Crystal & Symmetry & Functional & Volume [Å³ per atom] & experiment \\
\hline
SrCeI4 & C2/c, no. 15 & CHGNet 0.3.0 (machine-learned potential) & 40.5 & volume 38.24 Å³/atom (diffraction) \\